Within HSE06+BSE, Al2O3 (Cmc21) (+3% biaxial strain in the (001) plane) is found to have a binding energy Eb of the lowest-energy direct exciton of 0.926 eV, an optical gap (lowest bright exciton) of 4.815 eV and a n(589 nm) with excitonic effects of 1.653. As measured, unstrained Al2O3 (R-3c) has an exciton binding of 0.13 eV (from a model of the critical points, by vacuum ultraviolet spectroscopy). As measured, unstrained Al2O3 (phase not stated) has a refractive index of 1.768 (wavelength and polarisation not clearly stated).
GaAsS4 (I-4) (at 4.5 GPa) was studied in HSE06+BSE, where its binding energy Eb of the lowest-energy direct exciton equals 0.327 eV and its n(589 nm) with excitonic effects equals 2.848.